At the r2SCAN level, Sc<sub>4</sub>ZrAu<sub>5</sub> in P4/m shows a volume per atom of 19 Å3/atom.

At the r²SCAN+rVV10 level, Ag<sub>3</sub>NbSe<sub>4</sub> in P-43m shows a volume per atom of 29 Å3/atom.

At the r²SCAN+rVV10 level, LiIn<sub>3</sub>AlP<sub>3</sub>TeS in Imm2 shows a volume per atom of 25 Å3/atom.

According to r²SCAN+rVV10, KNaSi<sub>2</sub>O<sub>5</sub> in P2<sub>1</sub>/c has a volume per atom of 13 Å3/atom. Measurements on it find a volume of 14.52 Å³/atom (diffraction).

At the PBEsol level, Li<sub>4</sub>ON<sub>2</sub> in Imm2 shows a volume per atom of 9 Å3/atom.

At the r2SCAN level, Ca<sub>2</sub>Bi<sub>2</sub>O<sub>5</sub> in P-1 shows a volume per atom of 17 Å3/atom.

At the r2SCAN level, YHf3N5 in Cmcm shows a volume per atom of 13 Å3/atom.

At the r2SCAN level, NaBiSe2 in R-3m shows a volume per atom of 27 Å3/atom.

According to r²SCAN+rVV10, erbium chloride in Pnnm has a volume per atom of 27 Å3/atom.

According to r²SCAN+rVV10, GeSbSe in Cmm2 has a volume per atom of 29 Å3/atom.

According to PBEsol, LiZrSe<sub>2</sub> in I4<sub>1</sub>/amd has a volume per atom of 19 Å3/atom.

According to vdW-DF-cx, Cs<sub>2</sub>W<sub>3</sub>Mo<sub>3</sub>Te<sub>3</sub>Se<sub>3</sub> in P-6 has a volume per atom of 27 Å3/atom.

At the r2SCAN level, ZrNb<sub>8</sub> in R-3 shows a volume per atom of 18 Å3/atom.

At the r²SCAN+U level, nickel bromate in P3 shows a volume per atom of 14 Å3/atom.

At the r2SCAN level, SrBrCl in Pnma shows a volume per atom of 28 Å3/atom.

According to r2SCAN, Li<sub>2</sub>La<sub>2</sub>Y<sub>4</sub>Ga in I4/mmm has a volume per atom of 29 Å3/atom.

According to rev-vdW-DF2, hexagonal GST124 in R-3m has a volume per atom of 31 Å3/atom.

At the PBEsol level, Mo<sub>6</sub>B<sub>5</sub> in Amm2 shows a volume per atom of 11 Å3/atom.

According to r2SCAN, CuZn2Ga in Fm-3m has a volume per atom of 14 Å3/atom.

At the r2SCAN level, La<sub>3</sub>Al<sub>5</sub>O<sub>12</sub> in Ia-3d shows a volume per atom of 12 Å3/atom.

At the r²SCAN+rVV10 level, AgMg<sub>2</sub>GaSe<sub>4</sub> in I-42m shows a volume per atom of 25 Å3/atom.

According to r²SCAN+rVV10, Ga2Se5 in I4/m has a volume per atom of 24 Å3/atom.

At the r²SCAN+U level, V<sub>2</sub>Mo<sub>2</sub>O<sub>11</sub> in P-1 shows a volume per atom of 13 Å3/atom.

At the r2SCAN level, Mg2AlNbO6 in R3 shows a volume per atom of 10 Å3/atom.

At the optB86b-vdW level, PtGeTe in P2<sub>1</sub>3 shows a volume per atom of 21 Å3/atom.

At the r2SCAN level, CaMnSiS<sub>4</sub> in C2/c shows a volume per atom of 23 Å3/atom.

According to r2SCAN, ScGaO<sub>3</sub> in P6<sub>3</sub>cm has a volume per atom of 11 Å3/atom.

According to r2SCAN, Mg<sub>2</sub>MoO<sub>4</sub> in Fd-3m has a volume per atom of 11 Å3/atom.

At the r²SCAN+rVV10 level, ReTeS in F-43m shows a volume per atom of 21 Å3/atom. Measurements on ReTeS (F-43m) find a volume of 21.19 Å³/atom (diffraction).

At the r2SCAN level, half-Heusler TiPdSb shows a volume per atom of 20 Å3/atom.

At the r2SCAN level, WReB in Ima2 shows a volume per atom of 12 Å3/atom.

According to r2SCAN, GeNbSe in P4/nmm has a volume per atom of 20 Å3/atom.